According to GGA-PBEsol, ordered Mg0.5Cd0.5Se0.5Te0.5 (space group I212121) (remark: without LO-TO splitting) has a highest zone-center phonon frequency of 269 cm-1. At the optB86b-vdW level, tungsten trifluoride (WF3) (space group C2/m) (biaxial ε_∥ = +2.4%, (001) plane) shows a calculated smallest direct gap of 0.574 eV. At the r²SCAN level, Ni2CuSn (space group P4/mmm) shows a volume of 12.9 Å³/atom. Measurements on Ni2CuSn (Fm-3m) find a volume of 13.05 Å³/atom (diffraction). At the HSE level, Nb2TiMo intermetallic (space group F-43m) shows a density of states within about 0.2 eV of the Fermi level of 1.158 states/eV per atom and a mean Fermi velocity of 5.885 10⁵ m/s.